Crystal  Space group  System  experimental value  Method  Remark  Result
MnIr4Al5  P4/mmm  -  -  SevenNet-0 (machine-learned potential)  -  E_f -0.86 eV/atom
AuAg3  Pmm2  -  -  DFT-PBEsol  -  E_f -0.03 eV/atom
C15H26O3S  P1  at 0.5 GPa  C15H26O3S (P1) at ambient pressure: volume 8.56 Å³/atom (293 K, diffraction)  rVV10  -  cell volume per atom 7.8 Å3/atom
Na5NpO6  C2/m  +2.25% biaxial strain in (100), no Poisson relaxation  -  DFT-PBEsol  without LO-TO splitting  highest phonon wavenumber at q = 0 (without LO–TO splitting) 666 cm-1
Ca2Co3Cd  R-3m  -  -  r²SCAN+rVV10  -  DOS near EF (about ±0.2 eV) 0.503 states/eV per atom; spin polarization near the Fermi level -26.74 %; shear modulus (VRH average) 32.09 GPa; Young's modulus E in the Hill approximation 83.85 GPa; elastic stiffness constant C11 133.7 GPa; elastic stiffness constant C12 57.02 GPa
Ti2InGe  P4/mmm  -  -  RPA@r²SCAN  -  E_f -0.32 eV/atom
AuZn2Ge  P4/mmm  -  -  hybrid DFT (HSE06)  -  computed Eg 0.00 eV
C2H9N4Te4P  Cc  -  -  DFT (r2SCAN)  -  me* 1.08 m0
ZnTiGa2  P4/mmm  -  -  PET-MAD-S 1.6 (machine-learned potential)  -  elastic stiffness constant C44 47.84 GPa; Poisson's ratio (Voigt–Reuss–Hill average) 0.266; polycrystalline P-wave velocity 4.694 km/s; speed of sound (shear waves, polycrystal) 2.651 km/s; Debye temperature from elastic constants 356.4 K
Kr (krypton)  R-3m  pressurized to 8 GPa  Kr (solid, Fm-3m) at ambient pressure: density 2.801 g/cm³ (solid at melting point)  HSE06+D3  -  volumetric mass density 4.792 g/cm3; mean nearest-neighbor separation 3.450 Å; shortest Kr–X distance (X any atom) 3.450 Å
β-trilithium nitride  -  -  Li3N (P6/mmm): band gap 2.2 eV (300 K)  RS-DDH  -  computed Eg 2.60 eV
ordered MgTe0.2Se0.8  Immm  -  -  TASK  -  computed Eg 2.85 eV
In2GaBN4  I-42m  -  -  DFT-PBEsol  -  computed direct gap Eg,dir 0.560 eV
TaCo4Cu  F-43m  -  -  BEEF-vdW  doubtful: it includes the strain energy of another functional's geometry  E_f -0.02 eV/atom
ZnScBi  P4/nmm  -  -  DFT (r2SCAN)  -  E_f -0.38 eV/atom
Ga2Al3BAs6  Cm  -  -  AM05  doubtful: it includes the strain energy of another functional's geometry  E_f -0.21 eV/atom
Pt5Cu2Al7  Cmmm  -2.4% equibiaxial strain in (001)  -  DFT (r2SCAN)  doubtful  strain energy per atom 10.05 meV per atom
Fe4PdPtB4  P4/m  opposite spins on successive (001) layers  -  DFT (r2SCAN)  -  cell volume per atom 9.9 Å3/atom
CsCuF6  R-3  +1.5% equibiaxial strain in (10-10)  -  hybrid DFT (HSE06)  -  me* 3.63 m0
FePt6Ni  P4/mmm  +2% equibiaxial strain in (001)  -  EAM (force field)  -  cell volume per atom 14.0 Å3/atom
Ba4Zn6TlInSn8  I-42m  -  -  r²SCAN+SOC  doubtful  DOS near EF (about ±0.4 eV) 0.224 states/eV per atom
ordered In0.75Ga0.25P0.25As0.75  Cm  -  -  DFT-PBEsol  -  cell volume per atom 26.1 Å3/atom
ZrPt2Se3Te3  P31m  -  -  rev-vdW-DF2  -  E_f -0.52 eV/atom
Ta8Ru  I4/mmm  -  -  DFT (r2SCAN)  -  computed Eg 0.00 eV